First-principles data

When BaPtGe3 (I4mm) is calculated with DFT-r2SCAN, the volume is 21.7 Å³/atom. In the lab, it shows a volume of 21.31 Å³/atom (293 K, diffraction). We ran MACE-MPA-0 (machine-learned potential) on BaPt2As2 (I4/mmm, #139) and found that its volume is 21.5 Å³/atom.